Computed values

hexagonal-diamond Ge
functional: revPBE
V/N: 24.4 Å^3/atom
measured: Ge (Fd-3m): volume 22.64 Å³/atom (298 K, diffraction)

PbSnSb₂ in P6̄m2
functional: MACE-MPA-0 (machine-learned potential)
V/N: 38.2 Å^3/atom

CdNi2O4 in Fd-3m
functional: MACE-MPA-0 (machine-learned potential)
V/N: 11.3 Å^3/atom

Si₅GeN₈ in I4̄
functional: r2SCAN
V/N: 9.8 Å^3/atom

CdO in Fm-3m
functional: PBEsol
V/N: 13.0 Å^3/atom
measured: volume 12.94 Å³/atom (diffraction)

Ta₃Nb₂CrN₆ in P3
functional: SevenNet-0 (machine-learned potential)
V/N: 11.4 Å^3/atom

Bi₂Sb₂S₃Te₂Se in Cm
functional: PBE+D3(BJ)
V/N: 27.0 Å^3/atom

PbSi₂Ge₃ in I4̄m2
functional: PET-OMAD-S (machine-learned potential)
V/N: 24.3 Å^3/atom